{"compound": "Y6AuAg5", "space_group": "P2/m", "system": "Hg substituting for Au, 1 in 4", "method": "r²SCAN", "lattice constant a [Å]": 5.124, "b lattice parameter [Å]": 7.234, "c-axis lattice parameter [Å]": 8.097, "avg. dopant–NN distance (8 neighbors) [Å]": 3.168, "relative change in volume per atom [%]": 0.446}
{"compound": "Ba5Bi3O", "space_group": "Fmmm, No. 69", "method": "r²SCAN", "lattice constant a [Å]": 13.23, "b lattice parameter [Å]": 13.23, "c-axis lattice parameter [Å]": 16.12}
{"compound": "Mo2TaTi2", "space_group": "R-3m, No. 166", "method": "r²SCAN", "lattice constant a [Å]": 4.507, "c-axis lattice parameter [Å]": 13.99}
{"compound": "LiPSr", "space_group": "P-6m2, No. 187", "system": "Lu(Sr) center, 1 out of 8", "method": "r²SCAN", "lattice constant a [Å]": 4.246, "c-axis lattice parameter [Å]": 4.189, "avg. dopant–NN distance (12 neighbors) [Å]": 3.127, "relative change in volume per atom [%]": -3.120}
{"compound": "CsP3Zn4", "space_group": "P4/mmm, No. 123", "system": "Ba(Cs) center, 1 out of 4", "method": "r²SCAN", "lattice constant a [Å]": 4.105, "c-axis lattice parameter [Å]": 9.889, "avg. dopant–NN distance (20 neighbors) [Å]": 3.878, "relative change in volume per atom [%]": -2.841}
{"compound": "rhombohedral BaO3Ti", "system": "Br(O) center, 1 out of 21", "method": "r²SCAN", "lattice constant a [Å]": 5.796, "c-axis lattice parameter [Å]": 7.088, "avg. dopant–NN distance (2 neighbors) [Å]": 2.487, "relative change in volume per atom [%]": 5.148}
{"compound": "Cs2CaH4", "space_group": "I4/mmm", "method": "HSE06", "lattice constant a [Å]": 4.607, "c-axis lattice parameter [Å]": 15.55, "density ρ [g/cc]": 3.119, "avg. NN distance rNN [Å]": 2.553, "mean separation ⟨d⟩ between cesium and its 9 closest neighbors [Å]": 3.245, "measured": "a = 4.597, c = 15.528 Å (diffraction)"}
{"compound": "PbSe2", "space_group": "I4/mcm, No. 140", "system": "As(Se) center, 1 out of 16", "method": "r²SCAN", "lattice constant a [Å]": 6.449, "c-axis lattice parameter [Å]": 7.859, "average distance from the dopant site to its nearest neighbor [Å]": 2.387, "relative change in volume per atom [%]": -0.176}
{"compound": "Ca6VO8", "space_group": "Fm-3m", "method": "PBEsol", "lattice constant a [Å]": 9.333, "density ρ [g/cc]": 3.427, "avg. NN distance rNN [Å]": 2.168, "average O nearest-neighbor distance [Å]": 2.068}
{"compound": "Cu6MoO8", "space_group": "Pm-3, No. 200", "system": "P(O) center, 1 out of 16", "method": "r²SCAN", "lattice constant a [Å]": 5.491, "avg. dopant–NN distance (4 neighbors) [Å]": 2.365, "relative change in volume per atom [%]": 3.090}
{"compound": "HfN5Ti2Zr2", "space_group": "Immm, No. 71", "method": "r²SCAN", "lattice constant a [Å]": 3.145, "b lattice parameter [Å]": 4.460, "c-axis lattice parameter [Å]": 15.73, "density ρ [g/cc]": 7.926, "avg. NN distance rNN [Å]": 2.198, "shortest interatomic contact [Å]": 2.177}
{"compound": "Ag3Co4Ir", "space_group": "P3m1, No. 156", "method": "r²SCAN", "lattice constant a [Å]": 2.700, "c-axis lattice parameter [Å]": 17.43, "density ρ [g/cc]": 11.35, "avg. NN distance rNN [Å]": 2.539, "shortest interatomic contact [Å]": 2.388}